formula  space group  case  experiment  theory  remark  result
ZrReS4  -  neutral Re vacancy in a sheet, cell size N_atoms = 36  -  HSE06  -  calculated largest gap near E_F 0.282 eV; calculated HOMO-LUMO energy gap ΔE_HL 0.000 eV
Cd3SeTe2  Cm, monoclinic  -  -  HISS  -  calculated largest gap near E_F 1.730 eV; calculated HOMO-LUMO energy gap ΔE_HL 1.730 eV
Sc4InAlN6  Pmm2  C substituting for N (site 1 of 6), 1 in 24  -  CAM-B3LYP  -  calculated largest gap near E_F 3.533 eV; calculated HOMO-LUMO energy gap ΔE_HL 3.533 eV; total magnetic moment per cell 1 μ_B; highest spin magnetic moment among all atomic sites 0.499 μ_B
SrMoO4  C2/c, monoclinic  -  -  HSE06  -  calculated largest gap near E_F 5.395 eV; calculated HOMO-LUMO energy gap ΔE_HL 5.395 eV
two-layer pseudowollastonite (CaSiO3)  -  Pt on the Si site (site 1 of 2), substituted fraction x = 1/6  -  DD-PBE0  doubtful  calculated largest gap near E_F 3.627 eV
Ca2SnSe4  Cmmm, orthorhombic  neutral interstitial Sn, cell size N_atoms = 28  -  HSE06  -  calculated largest gap near E_F 0.561 eV; calculated HOMO-LUMO energy gap ΔE_HL 0.000 eV
Ca2VMnO7  Cm, monoclinic  -  -  HSE06  -  calculated largest gap near E_F 3.159 eV; calculated HOMO-LUMO energy gap ΔE_HL 3.159 eV; highest spin magnetic moment among all atomic sites 1.593 μ_B
CsAgTeS3  P2_1/c, monoclinic  P on the S site (site 3 of 3), substituted fraction x = 1/12  undoped CsAgTeS3 (β-KAgTeS3 type): band gap 2.4 eV  HSE06  -  calculated largest gap near E_F 1.247 eV; calculated HOMO-LUMO energy gap ΔE_HL 0.981 eV; total magnetic moment per cell 1 μ_B; highest spin magnetic moment among all atomic sites 0.288 μ_B
Mg3CdTe4  P-4m2, tetragonal  -  Mg3CdTe4 (alloy, F-43m): band gap 2.8 eV (film)  LDA  -  calculated largest gap near E_F 1.756 eV; calculated HOMO-LUMO energy gap ΔE_HL 1.756 eV
AgNi2AsO6  R3, rhombohedral  -  -  r2SCAN  -  calculated largest gap near E_F 0.350 eV; calculated HOMO-LUMO energy gap ΔE_HL 0.350 eV
NaCaLaF6  P3, trigonal  Y on the La site, substituted fraction x = 1/6  -  DD-r2SCANH  -  calculated largest gap near E_F 12.82 eV; calculated HOMO-LUMO energy gap ΔE_HL 12.82 eV
Sn4PtS2Se8  P3m1, trigonal  neutral Se vacancy (site 7 of 8), cell size N_atoms = 45  -  HSE06  -  calculated largest gap near E_F 0.663 eV; calculated HOMO-LUMO energy gap ΔE_HL 0.663 eV; total magnetic moment per cell 0.000 μ_B; highest spin magnetic moment among all atomic sites 0.000 μ_B
TaVO5  P4/nmm  Sn substituting for V, 1 in 4  -  B3LYP  -  calculated largest gap near E_F 2.970 eV; calculated HOMO-LUMO energy gap ΔE_HL 0.000 eV; total magnetic moment per cell 1 μ_B; highest spin magnetic moment among all atomic sites 0.082 μ_B
BeO  F-43m, cubic  N on the O site, substituted fraction x = 1/27  undoped BeO (wurtzite, P63mc): band gap 10.59 eV  HSE06  -  calculated largest gap near E_F 6.032 eV; calculated HOMO-LUMO energy gap ΔE_HL 1.341 eV; total magnetic moment per cell 1 μ_B; highest spin magnetic moment among all atomic sites 0.512 μ_B
In3GaP4  I2_12_12_1, orthorhombic  Sn on the In site (site 3 of 3), substituted fraction x = 1/12  In0.75Ga0.25P (P63mc): band gap 1.6 eV (nanostructure, 10 K, photoluminescence assigned to band-to-band emission)  PBEsol+D3(BJ)  -  calculated largest gap near E_F 0.614 eV; calculated HOMO-LUMO energy gap ΔE_HL 0.000 eV
Na2GaI3  Immm, orthorhombic  -  -  r2SCAN  -  calculated largest gap near E_F 2.883 eV; calculated HOMO-LUMO energy gap ΔE_HL 2.883 eV
MnTiVSe4  P1, triclinic  -  -  HSE06  -  calculated largest gap near E_F 0.912 eV; calculated HOMO-LUMO energy gap ΔE_HL 0.912 eV; highest spin magnetic moment among all atomic sites 4.515 μ_B
Hg2Zn3Te5  Cm, monoclinic  -  -  HSE06  -  calculated largest gap near E_F 0.958 eV; calculated HOMO-LUMO energy gap ΔE_HL 0.958 eV
Zn3SSe2  Cm, monoclinic  As on the Se site (site 1 of 4), substituted fraction x = 1/12  -  r2SCAN+D3(BJ)-ATM  -  calculated largest gap near E_F 1.830 eV; calculated HOMO-LUMO energy gap ΔE_HL 0.000 eV
AgCNS  Pnnm, orthorhombic  -  AgCNS (C2/c): band gap 3.4 eV (powder, nanostructure, diffuse reflectance)  HSE06  -  calculated largest gap near E_F 3.419 eV; calculated HOMO-LUMO energy gap ΔE_HL 3.419 eV
Bi2O2Se  I4/mmm, tetragonal  In on the Bi site, 25% In doping  -  HSE06  -  calculated largest gap near E_F 1.857 eV; calculated HOMO-LUMO energy gap ΔE_HL 1.857 eV
Sc5GaN6  C2/m, monoclinic  neutral Sc vacancy (site 3 of 3), cell size N_atoms = 36  -  mBEEF  -  calculated largest gap near E_F 1.341 eV; calculated HOMO-LUMO energy gap ΔE_HL 0.000 eV
K2TiS3  C2/c, monoclinic  -  -  WC  -  calculated largest gap near E_F 1.155 eV; calculated HOMO-LUMO energy gap ΔE_HL 1.155 eV
Cd3Zn2Te5  I-4m2, tetragonal  neutral Cd vacancy (site 1 of 2), cell size N_atoms = 30  Zn0.40Cd0.60Te (alloy, F-43m): band gap 1.84 eV (film, 4.5 K, exciton photoluminescence plus binding energy)  optB88-vdW  -  calculated largest gap near E_F 0.807 eV; calculated HOMO-LUMO energy gap ΔE_HL 0.000 eV
Hg2Ge2P3As  C2, monoclinic  Se on the P site (site 2 of 2), substituted fraction x = 1/12  -  HSE06  -  calculated largest gap near E_F 0.311 eV; calculated HOMO-LUMO energy gap ΔE_HL 0.000 eV
BeLa3CrS7  P6_3, hexagonal  -  -  HSE06  not the ground state  calculated largest gap near E_F 2.058 eV; calculated HOMO-LUMO energy gap ΔE_HL 2.058 eV; highest spin magnetic moment among all atomic sites 2.950 μ_B
Rb2SnZn2Te4  P-1, triclinic  neutral Rb vacancy, cell size N_atoms = 27  -  PBEsol  -  calculated largest gap near E_F 0.401 eV; calculated HOMO-LUMO energy gap ΔE_HL 0.000 eV
Zr2TiNi4Sb4  I-42m  -  -  DD-RSH-CAM  -  calculated largest gap near E_F 0.367 eV; calculated HOMO-LUMO energy gap ΔE_HL 0.367 eV
AuBiOSe  P21  -  -  DD-PBE0  -  calculated largest gap near E_F 1.301 eV; calculated HOMO-LUMO energy gap ΔE_HL 1.301 eV
TeSe2  -  S on the Se site in a sheet, substituted fraction x = 1/24  -  HISS  -  calculated largest gap near E_F 2.379 eV; calculated HOMO-LUMO energy gap ΔE_HL 2.379 eV
CsBeBr3  R3m, rhombohedral  -  -  RS-DDH  -  calculated largest gap near E_F 7.100 eV; calculated HOMO-LUMO energy gap ΔE_HL 7.100 eV
GaAl4B3N8  Cm, monoclinic  neutral Ga-on-Al antisite (site 4 of 4), cell size N_atoms = 32  -  PBEsol  -  calculated largest gap near E_F 4.013 eV; calculated HOMO-LUMO energy gap ΔE_HL 4.013 eV